Computed values

Within PET-OMat-S (machine-learned potential), TiFePb (Cmcm) is found to have a volume of 17.4 Å^3/atom.

Within rVV10, C6H6N2O2 (Pna21, #33) (at 2 GPa) (remark: without LO-TO splitting) is found to have a highest optical phonon frequency at Γ of 3344 1/cm.

Within PET-MAD-S 1.6+D3(BJ) (machine-learned potential), chalcopyrite silver gallium sulfide (biaxially strained by +1.2% in the (100) plane) is found to have a volume of 21.3 Å^3/atom. In experiments on unstrained AgGaS2 (I-42d), the volume is 21.15 Å³/atom (diffraction).

Mn3NiS6 (R-3) was studied in DFT (r2SCAN) (remark: doubtful), where its volume equals 17.1 Å^3/atom.

Mg14Si5O24 (Pbam) (-1% biaxial strain in the (001) plane) was studied in AM05, where its calculated band gap equals 4.85 eV.

Within DFT (LDA), CoGe2 (cobalt digermanide) (P42/mnm, #136) (+3% biaxial strain in (001), no Poisson relaxation) is found to have an average DOS within approximately ±0.2 eV of the Fermi level of 0.570 states/eV per atom.

Within HISS, Na2IrF6 (sodium hexafluoroiridate(IV)) (P-31m, #162) (at 10 GPa) (remark: doubtful) is found to have a calculated band gap of 3.19 eV.

NiAuSn6 (R-3, #148) was studied in rSCAN (remark: doubtful: it includes the strain energy of another functional's geometry), where its ΔHf equals 0.01 eV/atom.

Within hybrid DFT (HSE06), In2Al4As5Sb (P3m1, #156) is found to have a calculated band gap of 1.05 eV.

Cu2ZnBr2I2 (P1, #1) was studied in GFN1-xTB (tight binding) (remark: without LO-TO splitting), where its highest optical phonon frequency at Γ equals 189 1/cm.

SbPOCl8 (Pnma) (at 1 GPa) was studied in HSE06+D3(BJ), where its volume equals 24.1 Å^3/atom. In experiments on SbPOCl8 (Pnma) at ambient pressure, the volume is 26.86 Å³/atom (diffraction).

Within HSE06+D3, LiCdI3 (C2/m, #12) (uniaxial strain ε = -1.6% along [100]) is found to have a calculated band gap of 3.61 eV.

Within MACE-MPA-0 (machine-learned potential), V2WO8 (Cmm2, #35) (biaxially strained by -1% in the (001) plane) is found to have a strain-induced change in total energy of 2.920 meV per atom and a ⟨σ∥⟩ (tension positive) of -3.372 GPa.

Within DFT-PBEsol, K2IrBr5 (P4/mmm, #123) is found to have a volume of 32.2 Å^3/atom.

Ag2Sc2Te3Se (Pc, #7) was studied in hybrid DFT (HSE06), where its mean Sc-site bond distance (CN = 4) equals 2.740 Å.

Within DFT (r2SCAN), YAP (yttrium orthoaluminate) (biaxially strained by +2% in the (100) plane) is found to have a volume of 10.4 Å^3/atom. As measured, unstrained YAlO3 (P63/mmc) has a volume of 12.34 Å³/atom (diffraction).